DFT results

germanium diselenide in I-42d, #122; DFT-r2SCAN; lattice constant a 5.958 Å; lattice constant c 9.535 Å [observed: a = 5.731, c = 9.691 Å (powder X-ray diffraction)]
Cs2SnBrI3 in Immm, #71, tellurium substituting for iodine (6-fold site), 1 out of 15; DFT-r2SCAN; lattice constant a 5.803 Å; lattice constant b 6.049 Å; lattice constant c 19.44 Å; mean distance from the doped site to its 2 nearest neighbours 2.849 Å; change in volume per atom -2.293 %
Pt4GaSi in P4/mmm; DFT-r2SCAN; lattice constant a 4.054 Å; lattice constant c 5.780 Å
BaMgBiF in P4/nmm; DFT-HSE06; lattice constant a 4.655 Å; lattice constant c 9.971 Å; density 5.989 g/cm³; mean distance to the nearest neighbour 2.819 Å; shortest distance between two atoms 2.693 Å [observed: a = 4.636, c = 9.86 Å (LaOAgS-type (1111) tetragonal, 293 K, powder XRD)]
Zn2SnGeO6 in R3; DFT-r2SCAN; lattice constant a 5.153 Å; lattice constant c 13.58 Å
La5Ag in P4/mmm, #123; DFT-r2SCAN; lattice constant a 3.823 Å; lattice constant c 13.83 Å
Na2H6PtO6 in P-3, #147; HSE06+D3; lattice constant a 5.780 Å; lattice constant c 4.542 Å; density 4.336 g/cm³; mean distance to the nearest neighbour 1.222 Å; mean spacing of the layers 4.542 Å [observed: a = 5.798 Å]
La2Fe2O3S2 in I4/mmm; DFT-PBEsol; lattice constant a 3.941 Å; lattice constant c 17.62 Å; density 6.088 g/cm³; mean distance to the nearest neighbour 2.259 Å; shortest distance between two atoms 1.971 Å [observed: a = 4.044, c = 17.895 Å (body-centred tetragonal layered oxychalcogenide, 300 K, neutron powder diffraction)]
Mg2GeS2Te in Cm, #8; DFT-r2SCAN; lattice constant a 6.749 Å; lattice constant b 3.896 Å; lattice constant c 9.660 Å; density 4.092 g/cm³; mean distance to the nearest neighbour 2.662 Å; mean distance from Ge to its 6 nearest neighbours 2.846 Å
Ti2Ag in I4/mmm, #139, ruthenium substituting for silver, 1 out of 9; DFT-r2SCAN; lattice constant a 2.988 Å; lattice constant c 11.32 Å; mean distance from the doped site to its 12 nearest neighbours 2.870 Å; change in volume per atom -1.423 %
Cd3SnTe4 in I-42m, #121, antimony substituting for tin, 1 out of 4; DFT-r2SCAN; lattice constant a 6.799 Å; lattice constant c 13.12 Å; mean distance from the doped site to its 4 nearest neighbours 3.024 Å; change in volume per atom -0.134 %
chrome carbide in Cmcm, #63, vanadium substituting for chromium (site 1 of 2), 1 out of 18; DFT-r2SCAN; lattice constant a 2.812 Å; lattice constant b 9.165 Å; lattice constant c 6.877 Å; mean distance from the doped site to its 4 nearest neighbours 1.983 Å; change in volume per atom 0.545 %